Simulation summary

Measurements on C (diamond, Fd-3m) at ambient pressure find an electron mass of 0.386 m_e (single crystal, conductivity, time-resolved cyclotron resonance).
Task: estimate the PBEsol+D3 result for lonsdaleite (carbon) (under 8 GPa pressure).
Answer: electron effective mass 0.37 m_0

Task: estimate the SevenNet-0+D3(BJ) (machine-learned potential) result for Si2P2O (Cmc21).
Answer: lowest Γ-point phonon frequency excluding acoustic modes (imaginary reported as negative) 87.32 cm-1

Q: What does PBEsol give for In3Ga2AlSb6 (#5) (remark: without LO-TO splitting)?
A: The maximum zone-center phonon frequency (no LO-TO splitting) is 292 cm-1.

Task: estimate the rev-vdW-DF2 result for Ge4SSe2Te (Pm) (-3% uniaxial strain along [010]) (remark: doubtful).
Answer: electron effective mass 0.43 m_0

Task: estimate the PET-MAD-S 1.6 (machine-learned potential) result for ordered NiGe0.5Si0.5 (#26) (-1% biaxial strain parallel to (100)).
Answer: volume per atom 12.5 Å³ per atom

Q: What does revTPSS give for Mg4SnGeSi2N8 (#1)?
A: The electron effective mass is 0.27 m_0.

When InRh (Pm-3m) is measured, the volume is 16.32 Å³/atom (diffraction).
Task: estimate the revTPSS result for CsCl-type InRh (Pm-3m).
Answer: volume per atom 16.3 Å³ per atom

Task: estimate the HSE06 result for ordered Al0.5Ga0.5As (#8) (Cm atomic arrangement with 44% mixed pairs).
Answer: calculated energy band gap 1.72 eV

Q: What does PBEsol give for CoZrN2Cl (F222) (+1.2% biaxial strain in the (001) plane) (remark: doubtful)?
A: The strain energy is 1.419 meV per atom.

Q: What does PBEsol give for ordered Mg0.5Cd0.5Te (#156) (+0.75% biaxial strain parallel to (0001))?
A: The unit-cell edge length a is 4.610 Å, the c-axis length is 7.416 Å, the calculated density is 4.769 g/cm³, the average distance from each atom to its closest neighbor is 2.803 Å, the shortest bond length from Mg to its first coordination sphere is 2.796 Å and the longest Mg bond length in the first coordination shell is 2.800 Å.

Task: estimate the PBE result for wurtzite silicon carbide (+3% biaxial strain in (0001), no Poisson relaxation).
Answer: average distance from each atom to its closest neighbor 1.919 Å, shortest bond length from Si to its first coordination sphere 1.919 Å and longest Si bond length in the first coordination shell 1.939 Å

Task: estimate the PBE0@PBE result for CsPbFBr2 (#123) ([110] axis strained uniaxially by -0.75%).
Answer: calculated energy band gap 3.00 eV

Q: What does PBE give for HfZr2TiO8 (Amm2) (at 16 GPa)?
A: The volume per atom is 10.3 Å³ per atom.

Task: estimate the PBEsol result for Sc2InGaS6 (Cm) (remark: doubtful).
Answer: electron effective mass 0.86 m_0

Q: What does HSE06 give for CdPbSeTe (#156)?
A: The calculated energy band gap is 1.29 eV.

Q: What does PBEsol give for HgMnSi (#216) (at the lattice parameters of AuMnSi)?
A: The net magnetization is 1.40 Bohr magnetons per atom.